Calculated properties

rock-salt HfN
functional: PBE
volume per atom: 11.8 Å³ per atom
measured: volume = 11.53 Å³/atom (diffraction)

Al2 Ir1 Rh1 in P4/mmm
functional: LDA
volume per atom: 13.0 Å³ per atom

Al2 In1 P2 Sb1 in I-4m2
functional: PBEsol
volume per atom: 24.8 Å³ per atom

cubic diamond (C)
functional: WC
volume per atom: 5.8 Å³ per atom
measured: volume = 5.67 Å³/atom (293 K, diffraction)

Mo2 Ta1 W1 in Cmm2
functional: r2SCAN
volume per atom: 16.2 Å³ per atom

N1 V1 W1 in P4/nmm
functional: PET-MAD-S 1.6 (machine-learned potential)
volume per atom: 11.0 Å³ per atom

Cu in Fm-3m, +2.25% biaxial strain in the (001) plane
functional: GFN1-xTB (tight binding)
volume per atom: 14.1 Å³ per atom
measured: unstrained Cu (Fm-3m): volume = 11.50 Å³/atom (diffraction)

wurtzite AlN in P6_3mc, at 4.5 GPa
functional: PBEsol
volume per atom: 10.3 Å³ per atom
measured: AlN (P63mc) at ambient pressure: volume = 10.43 Å³/atom (diffraction)